Computed values

Calculations on an isolated sheet of ZrSn$_{2}$S$_{6}$ (fixed TiSn$_{2}$S$_{6}$ cell) with DFT (PBE) yield an ionization energy of 6.50 eV.
With PBEsol+D3(BJ), we obtain for In2AlP2As in P3m1 a volume of 23.8 Å³/atom.
With MACE-MPA-0 (machine-learned potential), we obtain for monoclinic Sn$_{6}$As$_{3}$I$_{2}$Cl in C2/m (at 0.5 GPa) a volume of 29.9 Å³/atom.
Calculations on wurtzite MgTe ((11$\bar{2}$0) biaxial strain, ε = +1.6%) with DFT (PBE) yield an energy relative to the unstrained cell of 2.881 meV/atom and a mean in-plane stress, positive in tension of 0.856 GPa.
With LDA (VWN), we obtain for wurtzite CdS in P6$_{3}$mc a calculated band gap of 0.88 eV. As measured, it has a band gap of 2.4 eV (bulk).
Calculations on rhombohedral MgZnO$_{2}$ in R$\bar{3}$m with PBE+U+D3(BJ)-ATM (remark: without LO-TO splitting) yield a highest zone-center phonon frequency of 538 cm-1.
With DFT (PBE), we obtain for TmTiFe10Ni in Imm2 a formation energy of -0.12 eV/atom.
Calculations on cubic TiCo in Pm$\bar{3}$m with PET-OMat-S (machine-learned potential) (remark: not the ground state) yield a bulk modulus of 146 GPa. In the lab, it shows a bulk modulus of 154 GPa.
Calculations on orthorhombic Ge$_{3}$Si$_{5}$ in Cmm2 (under uniaxial strain of -0.8% in the [010] direction) with SCAN yield a calculated band gap of 0.54 eV.
Calculations on WMoSi2C4 in P3m1 with PET-OMAD-S (machine-learned potential) yield a volume of 11.5 Å³/atom.
With r2SCAN meta-GGA, we obtain for an isolated sheet of TiS$_{2}$ (fixed TiSe$_{2}$ cell) (remark: without LO-TO splitting) a highest zone-center phonon frequency of 355 cm-1.
With r2SCAN+D3(BJ), we obtain for CuC5N3H4S in P21 a volume of 11.1 Å³/atom. Experimentally, CuC5N3H4S (P21) has a volume of 12.08 Å³/atom (293 K, diffraction).